Simulation summary

HSE06@PBE predicts that defect chalcopyrite HgAl₂Se₄ ((110)-plane biaxial strain: +3%, cell clamped out of plane) has a computed lowest direct band-gap energy E_dir of 2.203 eV. PBEsol gives Pb₂ZnS₂Se [No. 156] a computed lowest direct band-gap energy E_dir of 0.882 eV. PBEsol gives SiO₂ [No. 46] ((100) in-plane biaxial strain of +1.5%) a computed lowest direct band-gap energy E_dir of 5.905 eV. Experiment gives unstrained SiO2 (P42/mnm) an optical gap of 8.75 eV (single crystal, 290 K, optical absorption threshold). HSE06@PBE gives zinc blende GaN [No. 216] ((001) in-plane biaxial strain of +1.6%) a computed lowest direct band-gap energy E_dir of 2.811 eV. Experiment gives unstrained GaN (cubic, F-43m) a band gap of 3.3 eV.